compound  symmetry  system  functional  remark  result  experiment
LuCrGe₂  Cmcm  -  PBE  -  magnetic moment per atom 0.45 Bohr magnetons per atom  -
Ti₂ZrMoC₄  C2/m  +0.75% isotropic strain within the (001) plane  r2SCAN  -  cell volume per atom 11.0 Å³ per atom  -
Cr₃SiO₈  Pmmm  ε_[001] = +2.4%, uniaxial  PBEsol  -  electronic density of states near the Fermi level (within about 0.4 eV) 0.341 states/eV per atom; spin polarisation near the Fermi level 98.15 %; largest atomic spin magnetic moment 2.130 Bohr magnetons  -
La₂FeAl₃  R3̄m  -  PET-OMat-S (machine-learned potential)  -  cell volume per atom 21.2 Å³ per atom  -
Nb2MoRu3Si3  Amm2  -  PET-OMAD-S (machine-learned potential)  -  formation energy per atom -0.63 eV/atom  -
ordered GaAs₀.₂₅P₀.₇₅  P4̄3m  ε_[110] = -1.2%, uniaxial  HSE06@PBE  -  calculated E_gap 1.86 eV  GaAs0.25P0.75 (alloy, F-43m): band gap 2.12 eV (300 K, indirect, single-crystal epitaxial film, optical measurement)
In3AlGaAs5  Cm  -  HSE06@PBE  -  calculated Eg (direct) 0.848 eV  -
cubic VO  -  -  r2SCAN  without LO-TO splitting  highest optical phonon frequency at Γ 316 cm-1  -
Fe₂Co₃Ag₃  Pmmm  -  PBE  -  mass per unit volume 9.220 g/cm³; mean nearest-neighbor separation 2.605 angstrom; length of lattice vector a 3.797 angstrom; lattice parameter b 3.878 angstrom; c-axis length 7.487 angstrom; avg. NN distance at the Ag site (12 neighbors) 2.712 angstrom  -
In₃CuS₃Te₂  P6̄2m  -  PBEsol  without LO-TO splitting  highest optical phonon frequency at Γ 371 cm-1  -
HfNb₇N₈  Cmmm  -  r2SCAN  -  formation energy per atom -1.27 eV/atom  -
Ni₃Ru  R3̄m  -  PBE  -  formation energy per atom 0.11 eV/atom  -
BiSb₃S₂Te₄  Cm  ε_[100] = -0.8%, uniaxial  PBE+D3(BJ)  -  E_strain 0.206 meV/atom; axial stress under uniaxial loading (tensile positive) -0.270 GPa  -
ordered Ba₀.₅Ca₀.₅ZrO₃  Amm2  -  r2SCAN  doubtful: it includes the strain energy of another functional's geometry  formation energy per atom -3.55 eV/atom  -
Y₂BiO₂  I4/mmm  +0.75% isotropic strain within the (001) plane  LDA  -  cell volume per atom 19.2 Å³ per atom  -
ordered Mg₀.₂₅Cd₀.₅Zn₀.₂₅Se  P3m1  -  PBEsol  -  cell volume per atom 26.1 Å³ per atom  -
VO₂  I4₁/amd  -  r2SCAN  doubtful: it includes the strain energy of another functional's geometry  formation energy per atom -2.61 eV/atom  V2O4 (lenoblite): formation enthalpy -1435 kJ/mol (298 K)
Sb₂SSeTe  R3m  +1.5% isotropic strain within the (0001) plane  rVV10  -  E_strain 3.163 meV/atom; direction-averaged in-plane stress σip (positive for tension) 1.155 GPa  -
ordered Mg₀.₂₅Zn₀.₇₅S  P3m1  -  HSE06@PBE  -  calculated E_gap 3.52 eV  Mg0.25Zn0.75S (alloy, P63mc): band gap 3.95 eV (film, 300 K, optical transmission)
Ti2Ni2GeSi3  Pm  -1% uniaxial strain along [100]  PBE  -  length of lattice vector a 5.852 angstrom; lattice parameter b 2.920 angstrom; c-axis length 6.595 angstrom; mass per unit volume 5.452 g/cm³; mean nearest-neighbor separation 2.411 angstrom; distance from nickel to the closest atom in its first coordination shell 2.288 angstrom  -
kalsilite (KAlSiO₄)  P6₃  -2% isotropic strain within the (0001) plane  PBEsol  -  static k value 6.0  -
Sc₄Al₃N₇  Immm  -  PBE  doubtful  conduction-band effective mass 0.40 m_0  -
ScGe₂SbS₅  P3m1  -  PBE  doubtful: it includes the strain energy of another functional's geometry  formation energy per atom -0.67 eV/atom  -
La₂CoHfO₆  P4/mmm  -  PBEsol  -  electronic density of states near the Fermi level (within about 0.2 eV) 0.179 states/eV per atom  -
VTa₂NbN₄  P3m1  pressure: 3 GPa  r2SCAN  -  calculated E_gap 0.00 eV  -
trigonal Se  -  +1% isotropic strain within the (0001) plane  r2SCAN+D3(BJ)  -  softest optical mode frequency at q = 0 (negative if unstable) 103.6 cm-1  -
epsilon-InSe  P6̄m2  -  PBE+D3(BJ)  -  calculated Eg (direct) 0.318 eV  band gap 1.31 eV (4 K, near-band-edge photoluminescence peak)
Pb₂OF₂  C2/m  -  LDA  -  cell volume per atom 18.5 Å³ per atom  Pb2OF2 (P42/nmc): volume 19.02 Å³/atom (diffraction)
Sc2InAlO6  R3  -  r2SCAN  doubtful  mh* (harmonic average over directions) 1.809 m_0  -
ordered W₀.₅Mo₀.₅O₃  P6/mmm  -  PBEsol  -  cell volume per atom 15.0 Å³ per atom  -
K4ZnCSe  R3m  -2% biaxial strain in the (0001) plane  PBE  -  length of lattice vector a 5.425 angstrom; c-axis length 25.59 angstrom; mass per unit volume 2.389 g/cm³; mean nearest-neighbor separation 2.679 angstrom; distance from potassium to the closest atom in its first coordination shell 2.851 angstrom; maximum distance from K to its first-shell neighbors 4.062 angstrom  -
ordered In₀.₇₅Ga₀.₂₅N  Pm  -  PBE  -  cell volume per atom 14.9 Å³ per atom  -